compound, symmetry, system, functional, remark, result, experiment
TlPbI3 (thallium lead triiodide), "Pm-3m, No. 221", -, GW (G0W0 from PBE), -, calculated lowest direct bandgap 2.113 eV, TlPbI3 (Cmcm): band gap = 2.3 eV
Cd3PbTe4, Amm2, -, AM05, without LO-TO splitting, highest-frequency Γ mode without LO–TO splitting 141 1/cm, -
CuInO2, P4mm, on the lattice of CuGaO2, PBE+D3(BJ), -, density of states N(E) averaged over approximately EF ± 0.2 eV 0.321 states/eV per atom; avg. Fermi velocity vF 5.379 10⁵ m/s, -
ordered W0.5Mo0.5Se0.5TeS0.5, "P3m1, No. 156", (0001) in-plane biaxial strain of +1.5%, DFT-r2SCAN, -, hole effective mass mh* harmonically averaged over directions 0.871 m₀, -
CoB (cobalt monoboride), "Pnma, No. 62", "+1.6% (001) biaxial strain, out-of-plane dimension fixed", DFT (LDA), doubtful, density of states N(E) averaged over approximately EF ± 0.2 eV 0.186 states/eV per atom, -
BiSbS3, "R3m, No. 160", uniaxial strain ε = -3% along [1-100], vdW-DF-cx, -, E_strained − E_unstrained 5.128 meV per atom; longitudinal stress in uniaxial tension (+) or compression (−) -2.117 GPa, -
SiO2, P6422, -1.6% biaxial strain in the (0001) plane, HSE06+D3(BJ), -, calculated lowest direct bandgap 7.623 eV, "unstrained SiO2 (P42/mnm): optical gap = 8.75 eV (single crystal, 290 K, optical absorption threshold)"
HfTa3C4, "Pm-3m, No. 221", under an applied pressure of 7.5 GPa, vdW-DF-cx, without LO-TO splitting, highest-frequency Γ mode without LO–TO splitting 678 1/cm, -
Li4Fe3O6, "P1, No. 1", -, PBE+U, -, cell volume per atom 11 Å³/atom, -
MoCu, "R-3m, No. 166", -, DFT-PBE, -, density of states N(E) averaged over approximately EF ± 0.2 eV 0.714 states/eV per atom; avg. Fermi velocity vF 5.970 10⁵ m/s, -
BaNi2P2O8, "R-3, No. 148", (10-10) in-plane biaxial strain of +1.5%, DFT-PBEsol, -, cell volume per atom 12 Å³/atom, "unstrained BaNi2P2O8 (R-3): volume = 11.98 Å³/atom (173 K, diffraction)"
GaAl2PAs2, "P3m1, No. 156", "+2% (0001) biaxial strain, out-of-plane dimension fixed", DFT-PBEsol, -, average nearest-neighbour interatomic distance 2.437 Å; d_min(P–first shell) 2.381 Å; largest P–ligand distance in the first coordination shell 2.441 Å, -
WZ aluminium arsenide, -, +1.5% [0001]/[11-20] shear strain, HSE06@PBE, "doubtful: the k-points may have missed a band edge, or a crossing of bands", calculated band gap 2.4 eV, "unstrained AlAs (zincblende, F-43m): band gap = 2.15 eV (300 K, indirect, excitonic gap, photoluminescence)"
LiCa3MgB3N6, R-3m, +2.4% biaxial strain in the (0001) plane, DFT-r2SCAN, -, calculated band gap 2.5 eV, -
HfV3Se8, "P1, No. 1", -, DFT-PBE, -, density of states N(E) averaged over approximately EF ± 0.4 eV 0.502 states/eV per atom; electron spin polarization in an energy window around EF 74.04 %; maximum local spin moment 1.761 Bohr magnetons, -
ordered CoAuIn1.5Al1.5, "Pm, No. 6", (001) in-plane biaxial strain of +1.2%, DFT-r2SCAN, doubtful, density of states N(E) averaged over approximately EF ± 0.2 eV 0.316 states/eV per atom, -